Sc2SSe2 in Immm | r2SCAN0 | computed Eg^dir 2.842 eV
CuAl2O4 in Fd-3m, at 3 GPa | PBEsol | density of states N(E) averaged over approximately EF ± 0.4 eV 0.483 states/eV per atom | spin polarisation near the Fermi level -68.97 % | largest single-site spin moment (m_max) 0.637 μ_B
Mg5PdIn2 in I4/mmm, -1% equibiaxial strain in (001) | r²SCAN | V/N 19.9 A^3/atom
CoCu in Cmmm, P = 2 GPa | PBEsol | net spin moment 0.76 Bohr magnetons per atom
LiPt2 in Fd-3m | HSE06 | V/N 16.7 A^3/atom [measured: volume = 18.29 Å³/atom (diffraction)]
Co4RuNi in P-6m2 | r²SCAN | density of states N(E) averaged over approximately EF ± 0.2 eV 0.772 states/eV per atom | spin polarisation near the Fermi level -39.78 % | arithmetic mean of the Voigt and Reuss shear moduli 96.17 GPa | E_VRH 253.4 GPa | elastic tensor component C11 367.6 GPa | elastic tensor component C12 210.2 GPa
Sn3Si7 in Cm | AM05 (remark: doubtful: it includes the strain energy of another functional's geometry) | E_form 0.12 eV per atom
Ru in Pm-3n | r2SCAN-L | density of states N(E) averaged over approximately EF ± 0.2 eV 1.424 states/eV per atom